First-principles data

compound & symmetry & case & theory & remark & result & lab value \\
\hline
RhNi$_2$Al$_3$ intermetallic & P$\bar{3}$m1 & - & WC & doubtful: it includes the strain energy of another functional's geometry & formation energy from the elements -0.78 eV per atom & - \\
InNaF$_2$Cl$_2$ & P4/mmm & - & DFT-HSE06 & - & formation energy from the elements -2.04 eV per atom & - \\
Cu$_2$TiCl$_6$ (copper titanium chloride) & R3 & using the Cu$_2$SnCl$_6$ cell parameters & rVV10 & without LO-TO splitting & highest phonon wavenumber at q = 0 (without LO–TO splitting) 304 cm⁻¹ & - \\
Ba$_2$AuO$_3$ (barium gold oxide) & Immm & - & vdW-DF-cx & - & DOS near E$_F$ (about ±0.2 eV) 0.075 states/eV per atom & - \\
SrSnTeO6 & P312 & - & PET-OMat-S (machine-learned potential) & - & atomic volume 15.2 Å³ per atom & - \\
MoCu$_2$ intermetallic & P4/mmm & - & EAM (force field) & doubtful: it relaxed to a cell whose proportions differ from the given one's by over 8% & atomic volume 17.9 Å³ per atom & - \\
Mo2PtRh & Pmm2 & - & LAK & - & DOS near E$_F$ (about ±0.2 eV) 0.533 states/eV per atom; average band velocity magnitude at E$_F$ 5.843 10⁵ m/s & - \\
MgZn$_2$O$_3$ (magnesium zinc oxide) & P3m1 & (0001) plane strained biaxially by +3% & LMBJ & - & calculated smallest direct gap 3.161 eV & MgZn2O3 (alloy, P63mc): band gap 3.99 eV (film, optical transmission) \\
CuSi2P3 & Imm2 & at 12 GPa & DFT-r2SCAN & without LO-TO splitting & highest phonon wavenumber at q = 0 (without LO–TO splitting) 589 cm⁻¹ & - \\
CdBaCO$_3$F$_2$ & P6$_3$/m & using the BaZnCO$_3$F$_2$ cell parameters & DFT-HSE06 & - & calculated band gap E$_g$ 5.58 eV & - \\
BaCuScSe3 & P21/m & - & HSEsol & - & calculated smallest direct gap 1.155 eV & - \\
PbB$_2$ZrS$_5$O & P1 & - & DFT (LDA) & - & ΔE$_{mix}$ vs. R$\bar{3}$ PbB$_2$ZrO$_6$ and R$\bar{3}$ PbB$_2$ZrS$_6$ 2.180 meV per atom & - \\
ordered AlP$_{0.25}$As$_{0.75}$ & Amm2 & - & SCAN & - & average electron effective mass 0.31 m₀ & - \\
chalcopyrite InAgSe$_2$ & - & (110) plane strained biaxially by +1% & r2SCANh & - & calculated smallest direct gap 0.980 eV; ΔE vs. the undeformed cell 1.273 meV per atom; average in-plane stress (tensile positive) 0.732 GPa & unstrained InAgSe2 (chalcopyrite, I-42d): band gap 1.24 eV (direct) \\
BSi2P & I-42d & at 4 GPa & DFT-r2SCAN & without LO-TO splitting & highest phonon wavenumber at q = 0 (without LO–TO splitting) 794 cm⁻¹ & - \\
LaTiN$_2$ (lanthanum titanium nitride) & P4/mmm & - & DFT (LDA) & - & formation energy from the elements -1.63 eV per atom & - \\
WC-type MoP & - & uniaxially strained by +2.4% along [1$\bar{1}$00] & DFT-r2SCAN & - & DOS near E$_F$ (about ±0.2 eV) 0.402 states/eV per atom; average band velocity magnitude at E$_F$ 6.027 10⁵ m/s; ΔE vs. the undeformed cell 7.414 meV per atom; axial stress under uniaxial loading (tensile positive) 6.843 GPa & - \\
Hg$_2$Cd$_2$SSe$_3$ & P3m1 & - & PET-OMAD-S (machine-learned potential) & - & formation energy from the elements -0.39 eV per atom & - \\
K2CaIBr3 & Cm & - & GW (G₀W₀@r2SCAN) & - & calculated band gap E$_g$ 6.06 eV & - \\
YAuSi & P63mc & - & DFT-PBEsol & - & DOS near E$_F$ (about ±0.2 eV) 0.441 states/eV per atom & - \\
SnTe$_2$ (tin telluride) & P$\bar{3}$m1 & - & DFT-HSE06 & doubtful & average band velocity magnitude at E$_F$ 6.988 10⁵ m/s & - \\
W$_2$PtIr intermetallic & Amm2 & - & DFT-r2SCAN & - & calculated band gap E$_g$ 0.00 eV & - \\
ZnZrF$_6$ (zinc zirconium fluoride) & R$\bar{3}$ & - & DFT-HSE06 & - & atomic volume 16.4 Å³ per atom & - \\
CoNiVSi$_3$ (cobalt nickel vanadium silicide) & I2$_1$2$_1$2$_1$ & - & PET-OMat-S (machine-learned potential) & - & S-wave velocity of the polycrystalline material 3.726 km/s; Debye temperature from elastic wave velocities 523.5 K & - \\